- Sr4Tl2Ge2BiAs in Pm, no. 6: GGA-PBEsol mass density 6.233 g/cm3, avg. NN distance r_NN 2.972 Å, a 6.998 Å, b-axis lattice constant 4.686 Å, c lattice constant 9.663 Å, lattice parameter β (conventional cell) 92.52 degrees
- CsHfI3 in P63/mmc, no. 194: LDA average DOS within approximately ±0.2 eV of the Fermi level 0.541 states/eV per atom
- body-centered cubic aluminum: PET-OMat-S (machine-learned potential) mean atomic volume 17.1 Å^3/atom [experiment: Al (Fm-3m): volume 16.60 Å³/atom (diffraction)]
- σ-Ta2Al in P42/mnm, no. 136, under biaxial strain of +1.2% in the (001) plane: r²SCAN a 10.02 Å, c lattice constant 5.154 Å, mass density 12.47 g/cm3, avg. NN distance r_NN 2.669 Å, distance from tantalum to the closest atom in its first coordination shell 2.557 Å, distance from Ta to its farthest first-shell neighbor 3.331 Å [experiment: unstrained Ta2Al (Nb2Al type, P42/mnm): a = 9.828, c = 5.232 Å; unstrained Ta2Al (P42/mnm): density 12.774 g/cm³ (X-ray)]
- La4PtCu2Pd in Pmm2, no. 25: HSE12s calculated E_gap 0.00 eV
- CuZnF5 in C2/m, no. 12: GGA-PBEsol mean atomic volume 11.9 Å^3/atom
- antifluorite magnesium germanide, [001] axis strained by +2%, remaining dimensions unchanged: LDA (remark: doubtful: the gap is so narrow that the bands may be crossed or inverted) calculated minimum direct energy gap 0.775 eV [experiment: unstrained Mg2Ge (antifluorite, Fm-3m): smallest direct gap 1.64 eV (E0 transition at k = 0, tentative assignment, electroreflectance)]
- Cs2AgAuCl6 in I4/mmm, +2.4% uniaxial strain along [001]: LDA elastic strain energy 1.545 meV/atom, longitudinal stress in uniaxial tension (+) or compression (−) 0.954 GPa
- Al2CS in P-4m2, no. 115: GGA-PBEsol second-order elastic constant C13 82.49 GPa, second-order elastic constant C33 188.4 GPa, second-order elastic constant C44 82.25 GPa, Poisson's ratio ν_H in the Hill approximation 0.263, longitudinal wave speed c_L in a polycrystal 8.774 km s⁻¹, speed of sound (shear waves, polycrystal) 4.974 km s⁻¹
- W4S3Se5 in Pm, no. 6, under biaxial strain of -1.6% in the (001) plane: rev-vdW-DF2 mean atomic volume 19.1 Å^3/atom
- WGaBr6 in F-43m: r²SCAN heat of formation -0.63 eV/atom
- C6H8Ga2O4 in P-1, no. 2: r2SCAN+D3(BJ) frequency of the lowest Γ-point optical mode (negative values denote imaginary frequencies) 86.26 1/cm, ε_∞ (isotropic average) 3.001, long-wavelength refractive index n_∞ averaged over polarisation directions 1.732
- ScWB2 in Amm2, no. 38: r²SCAN average DOS within approximately ±0.2 eV of the Fermi level 0.318 states/eV per atom
- YNi4SnAl2 in R-3m, no. 166, with the lattice vectors of YNi4GaAl2: MACE-MPA-0 (machine-learned potential) polycrystalline shear modulus in the Voigt-Reuss-Hill approximation 42.12 GPa, modulus of elasticity (Hill average) 114.5 GPa, second-order elastic constant C11 237.4 GPa, second-order elastic constant C12 123.5 GPa, second-order elastic constant C13 108.7 GPa, second-order elastic constant C33 133.0 GPa
- TeAsCl in P3m1, no. 156: r2SCAN+D3(BJ) mean atomic volume 26.7 Å^3/atom
- Y2AlInN4 in Cmmm: RPA@r2SCAN heat of formation -1.06 eV/atom
- HgZn5S5Se in P3m1, no. 156: LDA average electron effective mass 0.14 m0
- NiAg2CuSn2 in Immm, no. 71: PET-OMat-S (machine-learned potential) (remark: without LO-TO splitting) maximum zone-center phonon frequency (no LO-TO splitting) 182 1/cm
- TaCo2 in C2/m: PET-OMat-S (machine-learned potential) polycrystalline shear modulus in the Voigt-Reuss-Hill approximation 90.99 GPa, modulus of elasticity (Hill average) 240.2 GPa, Poisson's ratio ν_H in the Hill approximation 0.320, longitudinal wave speed c_L in a polycrystal 5.161 km s⁻¹, speed of sound (shear waves, polycrystal) 2.656 km s⁻¹, θ_D from the mean sound velocity 378.3 K
- H4MnAs3NS6 in R3, no. 146, under biaxial strain of +0.75% in the (0001) plane: HSE mean atomic volume 19.0 Å^3/atom [experiment: unstrained H4MnAs3NS6 (R3): volume 17.63 Å³/atom (93 K, diffraction)]
- β-gallium(III) selenide in Cc, no. 9, shear strain of +5.4% between the [100] and [010] directions: r²SCAN avg. NN distance r_NN 2.383 Å, distance from gallium to the closest atom in its first coordination shell 2.334 Å, distance from Ga to its farthest first-shell neighbor 2.480 Å
- AgSc3As2Te2 in P-4m2, no. 115: PET-MAD-S 1.6 (machine-learned potential) second-order elastic constant C11 37.21 GPa, second-order elastic constant C12 126.2 GPa, second-order elastic constant C13 34.54 GPa, second-order elastic constant C33 31.70 GPa, second-order elastic constant C44 -8.91 GPa
- ferric arsenate (FeAsO4) in I41/a, no. 88, 6 GPa: r²SCAN magnetic moment 0.83 μB per atom
- ZrGeO4 in I41/a, -1% biaxial strain in the (001) plane: rigid-ion Morse (force field) mean atomic volume 10.4 Å^3/atom [experiment: unstrained ZrGeO4 (I41/a): volume 10.41 Å³/atom (diffraction)]
- orthorhombic tantalum(V) nitride, under biaxial strain of +1% in the (100) plane: CHGNet 0.3.0 (machine-learned potential) mean atomic volume 13.2 Å^3/atom [experiment: unstrained Ta3N5 (Cmcm): volume 12.73 Å³/atom (diffraction)]
- PbCd2ZnSe4 in P1, no. 1: PET-OMat-S (machine-learned potential) heat of formation -0.54 eV/atom
- HfMoS3Te in P3m1, no. 156, with the lattice vectors of HfZrS3Te: HSE calculated E_gap 0.00 eV
- FeCo4Pt in P6/mmm, no. 191, shear strain of +1.5% between the [0001] and [11-20] directions: r²SCAN magnetic moment 1.80 μB per atom
- MgLa4Ag2Zn in R-3m: r²SCAN second-order elastic constant C33 78.32 GPa, second-order elastic constant C44 10.85 GPa, Poisson's ratio ν_H in the Hill approximation 0.378, longitudinal wave speed c_L in a polycrystal 3.166 km s⁻¹, speed of sound (shear waves, polycrystal) 1.404 km s⁻¹, θ_D from the mean sound velocity 154.7 K
- C8O4S2 in Pnnm: GGA-PBEsol directionally averaged hole effective mass (harmonic mean) 1.359 m0
- In4Al3PAs6 in R3m, no. 160: GGA-PBEsol average electron effective mass 0.04 m0
- wurtzite CdS in P63mc, -0.5% uniaxial strain along [1-100]: HSE average electron effective mass 0.17 m0 [experiment: unstrained CdS (P63mc): electron mass 0.21 m_e (average weighted mass)]